Calculated properties

VNbO4 (Cmmm) by PET-OMat-S (machine-learned potential) -> mean atomic volume 11.6 Å³ per atom
In3GaSe2S2 (P3m1) by rev-vdW-DF2 (remark: doubtful: the gap is so narrow that the bands may be inverted) -> electron effective mass m* 0.08 mₑ
WMoSe4, sheet, +1% biaxial strain in its plane by GLLB-SC -> electron effective mass m* 0.38 mₑ
tin carbide (SnC3) (P-4m2) by PBE -> mean atomic volume 10.4 Å³ per atom
Bi7As3 (Cm), -2% biaxial strain in the (010) plane by PBE -> mean atomic volume 31.7 Å³ per atom
magnesium zinc oxide (Mg2ZnO3) (P-3m1), (0001)-plane biaxial strain: +2%, cell clamped out of plane by BLYP -> electron effective mass m* 0.32 mₑ
MoSiC2 (Ima2) by LDA (remark: doubtful: it includes the strain energy of another functional's geometry) -> relative energy vs. R3m ordering 62.30 meV per atom
SrHfB4C4 (P4/m) by PBEsol -> ΔH_f -0.25 eV/atom
cubic CaF2, +4.5% shear, axes [001] and [110] by revPBE -> calculated E_g (direct) 7.408 eV; vs observed: unstrained CaF2 (fluorite, Fm-3m): smallest direct gap 11.7 eV (single crystal, Γ15-Γ1 interband transition, above exciton peak, reflection spectra)
lead tin sulfide (Pb3Sn2S5) (C2/m), +2.25% shear, axes [100] and [010] by r2SCAN -> calculated E_g (direct) 0.180 eV
indium aluminum antimonide (InAl2Sb3) (P3m1) by PET-OMAD-S (machine-learned potential) (remark: without LO-TO splitting) -> highest-frequency Γ mode without LO–TO splitting 317 cm-1
CsSnBr2I (Amm2), uniaxially strained by +2% along [001], zero transverse strain by PBEsol -> calculated E_g (direct) 0.185 eV; vs observed: unstrained CsSnBr2I (alloy, Pm-3m): band gap 1.62 eV (diffuse reflectance)